Computed values

orthorhombic EuGa2Se4 in #70; vdW-DF-cx; ΔEf -1.0 eV/atom
Heusler Co2MnGe; BLYP; ΔEf -0.1 eV/atom; vs expt.: formation enthalpy = -126.4 kJ/mol, or -0.3275 eV/atom (powder, 298 K, high-temperature direct synthesis calorimetry)
rock-salt NaF in #225; DFT (r2SCAN); ΔEf -3.0 eV/atom; vs expt.: formation enthalpy = -576.6 kJ/mol (villiaumite)
triclinic Cs2In2(Te4O10)(TeO3)2 in #2; DFT-PBE; ΔEf -1.3 eV/atom
CaC2-type KO2; optB86b-vdW; ΔEf -1.0 eV/atom; vs expt.: formation enthalpy = -285 kJ/mol, or -0.985 eV/atom (CaC2 type)
trigonal TlAgSe2 in #162; rev-vdW-DF2; ΔEf 0.1 eV/atom
Heusler Ni2MnSn in #225; DFT (LDA); ΔEf -0.1 eV/atom; vs expt.: formation enthalpy = -118.8 kJ/mol, or -0.3078 eV/atom (298 K, direct reaction calorimetry)
γ-Ag2WO4; revPBE+D3 (remark: D3 may have made this false); ΔEf -1.1 eV/atom; vs expt.: Ag2WO4 (phase not stated): formation enthalpy = -1.37 eV/atom (298 K)
antifluorite Mg2Ge in Fm-3m; OFR2; ΔEf -0.3 eV/atom; vs expt.: formation enthalpy = -27.53 kcal/mol, or -0.3979 eV/atom (298 K)
K2Hg3Sn2S8 in Aea2; r2SCAN+rVV10; ΔEf -0.7 eV/atom
spinel FeV2O4; revPBE+D3 (remark: D3 may have made this false); ΔEf -1.8 eV/atom
LaSbS2Br2 in P21/c; hybrid DFT (HSE06); ΔEf -1.5 eV/atom
Tl2Ba2CaCu2O8 in I4/mmm; r2SCANh; ΔEf -1.7 eV/atom
orthorhombic BaAg2SnS4 in #23; SCAN; ΔEf -0.9 eV/atom
MgCu2-type CePt2; DFT (LDA); ΔEf -1.0 eV/atom
CdCl2-type NiCl2 in #166; LAK; ΔEf -1.3 eV/atom; vs expt.: formation enthalpy = -305 kJ/mol (trigonal, 298 K)
Ta2AlC MAX phase in #194; r2SCAN-L; ΔEf -0.5 eV/atom
calcium ferrite-type SrIn2O4; vdW-DF2; ΔEf -2.2 eV/atom
orthorhombic CaSi2B2O8 in #62; PBE+D3; ΔEf -2.8 eV/atom
tetragonal Ni3P; DFT-PBEsol; ΔEf -0.5 eV/atom; vs expt.: formation enthalpy = -50.2 kcal/mol (298 K)
tetragonal Eu2ZnGe2OS6 in #113; BLYP; ΔEf -1.3 eV/atom
fluorite-type AuIn2; hybrid DFT (HSE06); ΔEf -0.3 eV/atom; vs expt.: formation enthalpy = -18 kcal/mol (298.15 K)
rock-salt CaSe in #225; r2SCAN-L; ΔEf -2.2 eV/atom; vs expt.: formation enthalpy = -88 kcal/mol (298 K)
orthorhombic Na2Ga2GeS6 in #43; MS2; ΔEf -0.9 eV/atom